Calculated properties

- tetragonal CsLiPb2Cl6 (P4/mmm), at a pressure of 3 GPa: PET-OMat-S (machine-learned potential) atomic volume 32.7 Å3/atom
- rhombohedral dimolybdenum nitride (Mo2N) (R-3m): DFT (PBEsol) atomic volume 11.7 Å3/atom; vs expt.: Mo2N (I41/amd): volume = 11.76 Å³/atom (diffraction)
- WTi3Si4 (Pmm2), +0.5% biaxial strain in the (010) plane: PET-OMAD-S (machine-learned potential) atomic volume 14.6 Å3/atom
- cubic YCu2Lu (Fm-3m): DFT (PBEsol) atomic volume 19.3 Å3/atom
- cubic Ba2TiSnO6 (Fm-3m): r2SCAN meta-GGA atomic volume 13.4 Å3/atom
- monoclinic Hf2TiTaO8 (P2): DFT (PBEsol) atomic volume 13.1 Å3/atom
- trigonal Hf2Zr3TaN6 (P3m1), under biaxial strain of -3% in the (0001) plane: AM05 atomic volume 10.9 Å3/atom
- W2MoSi6 (C222), -2% biaxial strain in the (001) plane: PET-OMat-S (machine-learned potential) atomic volume 13.3 Å3/atom
- tetragonal potassium chloropalladite (K2PdCl4) (P4/mmm): DFT (PBE) atomic volume 30.9 Å3/atom; vs expt.: volume = 28.77 Å³/atom (diffraction)
- orthorhombic Zn3PBi (Pmmm), at a pressure of 16 GPa: r2SCAN meta-GGA atomic volume 17.6 Å3/atom
- rhombohedral AuAg3In (R3m), under biaxial strain of -1.5% in the (0001) plane: DFT (PBEsol) atomic volume 17.7 Å3/atom
- hexagonal LaNi2Zn (P63/mmc): MACE-MPA-0 (machine-learned potential) atomic volume 16.6 Å3/atom
- monoclinic SnSi3C2Ge2 (Cm): GFN1-xTB (tight binding) atomic volume 16.9 Å3/atom
- monoclinic SnGe7C4 (Cm): PET-MAD-S 1.6 (machine-learned potential) atomic volume 15.9 Å3/atom
- Sr2FeTaO6 (P4/mmm), +1.5% uniaxial strain along [100]: r2SCAN meta-GGA atomic volume 12.8 Å3/atom; vs expt.: unstrained Sr2FeTaO6 (P21/c): volume = 12.57 Å³/atom (diffraction)
- tetragonal Nb3Mo3C4 (P4mm), under biaxial strain of +0.8% in the (001) plane: r2SCAN meta-GGA atomic volume 12.4 Å3/atom